First-principles data

PBEsol+D3(BJ) predicts that Mg3CaO4 [Cmmm] has a volume of 10 Å³/atom. r²SCAN predicts that ZnAl2Se4 [I-42m] has a theoretical band gap of 2.7 eV. In the lab, ZnAl2Se4 (I-4) shows a band gap of 3.52 eV (13 K, optical energy gap). PBEsol predicts that CuZn2BS4 [I-4] has a static permittivity of 10. HSE06 gives wolframite-type ScTaO4 [P2/c] a lowest optical phonon at the zone centre (negative if imaginary) of 118.0 cm⁻¹. HSE06 gives CoSn [P63/mmc] a volume of 16 Å³/atom. SCAN predicts that orthorhombic K₂LiBi [No. 63] has a hole mass (harmonic mean over directions) of 1.423 m_e. EAM (force field) gives rhombohedral Ta₂PtCu₃ [No. 166] an elastic constant C44 of 48.17 GPa, a Poisson's ratio (Hill average) of 0.357, a longitudinal speed of sound in a polycrystal of 4.020 km/s, a transverse speed of sound in a polycrystal of 1.895 km/s and an elastic Debye temperature of 263.5 K. PET-MAD-S 1.6+D3(BJ) (machine-learned potential) gives triclinic HHgCl₃ [No. 2] (1.5 GPa) (remark: without LO-TO splitting) a top optical phonon of 2596 cm-1.